DFT results

Compound  Symmetry  System  Functional  Remark  Result  lab value
zinc-blende InP  F-43m  Fe substituting for In, 1 in 16  HSE06  -  calculated largest E_g near the Fermi energy 1.238 eV; calculated HOMO-LUMO gap 1.238 eV; total spin magnetic moment of the cell 5 μ_B; max. atomic spin moment m_s 3.810 μ_B  undoped InP (cubic (-43m), F-43m): band gap = 1.35 eV
monoclinic potassium tantalum oxide  C2/m  substitutional hafnium on the tantalum site (HfTa), site fraction 1/6  HSE06  -  calculated largest E_g near the Fermi energy 2.893 eV; calculated HOMO-LUMO gap 2.703 eV; total spin magnetic moment of the cell 1 μ_B; max. atomic spin moment m_s 0.535 μ_B  undoped KTaO3 (Pm-3m): band gap = 3.4 eV
trigonal Ge2As2Te5  P-3m1  substitutional lutetium on the tellurium site (LuTe) (next to 3 As), 5% Lu substitution  rVV10  -  calculated largest E_g near the Fermi energy 0.258 eV; calculated HOMO-LUMO gap 0.000 eV  -
In4Al2P5Sb  P1  Si substituting for P (site 5 of 5), 1 in 10  HSE06  doubtful: differences from other cells or methods may come from unequal k-meshes, smearings or other settings  calculated largest E_g near the Fermi energy 0.871 eV; total spin magnetic moment of the cell 0.000 μ_B; max. atomic spin moment m_s 0.000 μ_B  -
Cu2MoBr6  -  substitutional chlorine on the bromine site (ClBr) in a sheet, site fraction 1/24  HISS  doubtful  calculated largest E_g near the Fermi energy 1.273 eV  -
Pb3SnS2Se2  Pmm2  -  HSE06  -  calculated largest E_g near the Fermi energy 0.422 eV; calculated HOMO-LUMO gap 0.422 eV  -
2H-elemental silicon  -  substitutional lithium dopant (LiSi), site fraction 1/48  MS-B86bl  doubtful: the moment doesn't fit the electron count, so bands are partly filled on this k-mesh  calculated largest E_g near the Fermi energy 0.264 eV; calculated HOMO-LUMO gap 0.000 eV  undoped Si (4-layer polytype, P63/mmc): band gap = 1.2 eV (optical transmission)
KScS2  R-3m  -  DD-RSH-CAM  -  calculated largest E_g near the Fermi energy 3.543 eV; calculated HOMO-LUMO gap 3.543 eV  -